| Crystal | Space group | System | Functional | Remark | Result | lab value |
|---|---|---|---|---|---|---|
| Cs₂VF₅ | #62 | - | r2SCAN+U | - | ΔE_f -3.20 eV per atom | - |
| rhombohedral LaFeO3 | R-3c | - | derived from the RPA on the spins' coupling (on r2SCAN+U's orbitals) | - | E_FM − E_AFM for the lowest antiparallel configuration (RPA) 215 meV per magnetic atom | - |
| Ca3Si4 | P63/m | (10-13) surface | DFT (r2SCAN) | may be polar | surface energy per unit area 1.00 J m-2 | - |
| rock-salt MgO | - | - | AFQMC on cohesion (against r2SCAN) | - | ΔE_coh (AFQMC − DFT) -0.07 eV per atom | - |
| Sc₂CdN | #63 | - | DFT (r2SCAN) | - | crystallographic density D_x 5.44 g/cm3; cohesive energy (E_coh) 4.69 eV per atom; N(E_F) 0.50 per eV per atom | - |
| (331)-oriented Dy₄NiHg surface | #216 | no spin | DFT (r2SCAN) | - | surface energy per unit area 1.21 J m-2 | - |
| MoCoAs | Pnma | (112) surface | DFT (r2SCAN) | - | E_vac − E_F 4.59 eV | - |
| (01-14)-oriented Ba₃Bi₂TeO₉ surface | #165 | - | DFT (r2SCAN) | - | surface energy per unit area 0.70 J m-2 | - |
| Hg₂PI | #51 | - | HSE06+D3 | - | magnetic moment 0.00 μB/atom | - |
| Ti₂InN MAX phase | - | - | DFT (r2SCAN) | - | mean atomic volume 14.3 Å³/atom | - |
| CaTiAs₂ | #166 | - | a search for other structures (r2SCAN, from learned potentials' guesses) | - | ΔE from this crystal to the lowest-energy alternative found by structure search 12 meV per atom | - |
| (11-2)-oriented Fe₁₃Ge₂ surface | #2 | - | DFT (r2SCAN) | - | surface energy per unit area 2.15 J m-2 | - |
| AsSeS | #12 | - | r2SCAN+rVV10 | - | magnetic moment 0.00 μB/atom | - |
| ThTc₂Si₂ | #139 | - | r2SCAN+Gutzwiller | - | ratio of the Gutzwiller effective mass to the band mass 1.04; √⟨m_z²⟩ on the most magnetic site (DFT+Gutzwiller) 1.60 Bohr magnetons | - |
| TaCoNi2 | Pmmn | - | DFT (r2SCAN) | - | shear modulus of elasticity 99 GPa; E-modulus 261 GPa | - |
| MnNiAl₂ | #139 | - | DFT (r2SCAN) | - | site magnetic moment (max.) 3.03 Bohr magnetons; magnetisation μ_0M 0.00 T; modulus of the electron spin polarization P(E_F) 0.00 %; ferromagnetic stabilization energy relative to the lowest competing magnetic order -125 meV per magnetic atom | Ni0.5Mn0.5Al (alloy, Pm-3m): saturation moment per atom = 0.385 μB (4 K, vibrating sample magnetometry) |
| Y2ScFeGe3 | C2/m | double counting: fixed, bands: r2scan, kelvin: 600 | r2SCAN+DMFT at 600 K with a fixed double counting | - | smaller of the magnetic-ion shares of the valence and conduction band edge states in DMFT, taken as 0 when no gap exists or a wide band sets it 0.00 %; DMFT average long-lived local moment per Fe atom 0.98 Bohr magnetons | - |
| HgCd2Te2Se | Cmc21 | - | r2SCAN+rVV10 | - | ΔE_f -0.44 eV per atom | - |
| ZrSe2Cl2 | C2/m | - | r2SCAN+rVV10 | - | mean atomic volume 24.8 Å³/atom | - |
| NaCu₂NbS₄ | #40 | - | r2SCANh | - | ΔE_f -0.93 eV per atom | - |
| (010)-oriented Ti₃Ru surface | #71 | - | DFT (r2SCAN) | - | surface energy per unit area 2.22 J m-2 | - |
| double perovskite La₂MnTiO₆ | - | - | r2SCAN+U | - | magnetic moment 0.00 μB/atom | - |
| Ti₄WC₄ | #87 | - | DFT (PBEsol) | - | mean atomic volume 10.9 Å³/atom | - |
| Mg₈Pd | #139 | - | DFT (r2SCAN) | - | magnetic moment 0.00 μB/atom | - |
| melilite-type Sr₂MnSi₂O₇ | - | - | DFT (r2SCAN) | - | magnetic moment 0.00 μB/atom | - |
| ThIrBi | #216 | - | the RPA on a second structure type (on r2SCAN's orbitals) | - | random phase approximation (RPA) energy difference, ZrBeSi prototype minus this structure 352 meV per atom | - |
| Ti3CO2 | Fddd | (010) surface | DFT (r2SCAN) | - | E_vac − E_F 2.50 eV | - |
| brownmillerite Sr₂In₂O₅ | #46 | - | hybrid DFT (HSE06) | - | calculated band gap 2.36 eV | - |
| zinc-blende MgSe | - | - | r2SCAN+rVV10 | - | ΔE_f -1.45 eV per atom | MgSe (phase not stated): formation enthalpy = -272.9 kJ/mol, or -1.414 eV/atom |
| HfZrSb | #62 | - | DFT (r2SCAN) | - | shear modulus of elasticity 53 GPa; E-modulus 139 GPa | - |
| SrScPt | P4/nmm | - | r2SCAN+rVV10 | - | ΔE_f -0.87 eV per atom | - |
| Sr3Ga2O6 | Pa-3 | no spin | DFT (r2SCAN) | - | compression modulus 88 GPa | - |